With PBEsol, we obtain for a 2D slab of Hf₄SeS₃Te₄ (both in-plane lattice constants changed by +1%) (remark: doubtful) a density of states within about 0.2 eV of the Fermi level of 0.165 states/eV per atom.

With LDA, we obtain for rhombohedral ZrWSiN [R3m, No. 160] a density of states within about 0.2 eV of the Fermi level of 0.613 states/eV per atom and a mean Fermi velocity of 3.559 10⁵ m/s.

Calculations on YIn5N6 [P-3m1] with PBEsol (remark: without LO-TO splitting) yield a highest zone-center phonon of 576 cm-1.

With LDA, we obtain for trigonal CdGe₂I₆ [P3̄m1, No. 164] a hole mass (harmonic mean over directions) of 0.984 m_e.

With GLLB-SC, we obtain for rhombohedral BeHgS₂ [R3m, No. 160] a hole mass (harmonic mean over directions) of 0.464 m_e.

Calculations on cubic ZnS (uniaxial strain ε = -2% along [111]) with WC yield an energy relative to the unstrained cell of 2.876 meV/atom and a uniaxial stress, positive in tension of -2.397 GPa.

With PET-OMAD-S+D3(BJ) (machine-learned potential), we obtain for W4S7Te [P3m1] (+3% uniaxial strain along [11-20]) an energy relative to the unstrained cell of 10.26 meV/atom and a uniaxial stress, positive in tension of 6.236 GPa.

Calculations on tetragonal CaF₂ [P4₂/mnm, No. 136] (biaxially strained by +1.2% in the (001) plane) with PBE yield a lattice constant a of 5.298 Å, a lattice constant c of 3.555 Å, a density of 2.598 g/cm³, a mean distance to the nearest neighbour of 2.294 Å, a shortest distance from Ca to its first shell of neighbours of 2.294 Å and a longest distance from Ca to its first shell of neighbours of 2.296 Å. In experiments on unstrained CaF2 (cubic, Fm-3m), the density is 3.18 g/cm³ (293 K).

Calculations on cubic LaCoO3 [Pm-3m] (at 3 GPa) with PBEsol yield a magnetic moment of 0.27 μB/atom. Experimentally, LaCoO3 (phase not stated) has a saturation moment per atom of 0.12 μB (10 K, tensile-strained epitaxial film on LSAT(110), magnetization curve).

Calculations on monoclinic NbWAs₂P₂ [Cm, No. 8] with PET-OMat-S (machine-learned potential) yield a shear modulus (Hill average) of 88.47 GPa, a Young's modulus (Hill average) of 219.4 GPa, a Poisson's ratio (Hill average) of 0.240, a longitudinal speed of sound in a polycrystal of 5.684 km/s, a transverse speed of sound in a polycrystal of 3.324 km/s and an elastic Debye temperature of 427.8 K.

Calculations on Lu4Ti3O12 [R-3] (-1% biaxial strain in the (0001) plane) with mBJ yield a computed band gap of 3.90 eV.

With PBEsol+D3(BJ), we obtain for wurtzite GaN (biaxially strained by +2.4% in the (101̄0) plane) a volume of 11.7 Å³/atom. As measured, unstrained GaN (P63mc) has a volume of 11.52 Å³/atom (diffraction).

With r²SCAN+D3(BJ), we obtain for tetragonal Pb₄C₃Ge [P4̄m2, No. 115] (+2% biaxial strain parallel to (001), zero out-of-plane strain) a density of states within about 0.2 eV of the Fermi level of 0.187 states/eV per atom.

Calculations on trigonal Ge₂SiC [P3m1, No. 156] (at 4 GPa) with r2SCAN yield a volume of 17.1 Å³/atom.

With vdW-DF2, we obtain for hexagonal MoSTe [P6₃mc, No. 186] a volume of 24.8 Å³/atom.

With vdW-DF2, we obtain for orthorhombic Sr₂ZrTiO₆ [Pmna, No. 53] a formation energy of -3.65 eV/atom.